Formula; Space group; Case; Functional; Result; measured
Ag2 Rb1 S4 Sb1; #154; -; r2SCAN meta-GGA; calculated lowest direct bandgap 1.16 eV; -
orthoferrite SmFeO3; Pnma; -; DFT (PBE); E_form -2.37 eV per atom; formation enthalpy = -1367 kJ/mol (compiled experimental thermochemistry)
CsLu7Se11; Cmce; -; vdW-DF3-opt2; "a 15.805 Å; b lattice parameter 13.818 Å; unit-cell parameter c 19.450 Å"; a = 15.849, b = 13.858, c = 19.509 Å (293 K, diffraction, on the paper's own axes)
spinel Fe2GeO4; -; -; rev-vdW-DF2; calculated bandgap 0.00 eV; optical gap = 2.3 eV (spinel, single crystal, approximate, optical absorption edge)
La2 O2 Te1; #139; -; PBE0; E_form -3.22 eV per atom; -
RuIn3; P42/mnm; on the r2SCAN structure; r2SCAN0; calculated lowest direct bandgap 1.82 eV; -
chalcopyrite CdSiP2; -; r2SCAN-optimized structure; mTASK; calculated bandgap 2.35 eV; band gap = 2.21 eV (chalcopyrite)
BeAlSiO4(OH); P21/c; -; r2SCAN+rVV10; incompressibility 159 GPa; bulk modulus = 159 GPa (euclase, single crystal, isothermal, pressure derivative assumed 4, static compression)
calcite-type CdCO3; -; -; revPBE+D3; "a 5.013 Å; unit-cell parameter c 16.309 Å"; a = 4.923, c = 16.287 Å (calcite type)
cubic Laves phase PrPt2; -; -; B3LYP; volume per atom 20.6 A^3/atom; volume = 19.09 Å³/atom (diffraction)
B2 Co3 Y1; #191; -; vdW-DF-cx; "a 4.952 Å; unit-cell parameter c 3.007 Å"; a = 5.042 Å (298 K)
B8 Cd12 Ge17 O58; #81; r2SCAN-optimized structure; G0W0 from r2SCAN, plus r2SCAN's shift by spin-orbit coupling; calculated bandgap 4.53 eV; B8 Cd12 Ge17 O58 (phase not stated): band gap = 4.27 eV (powder)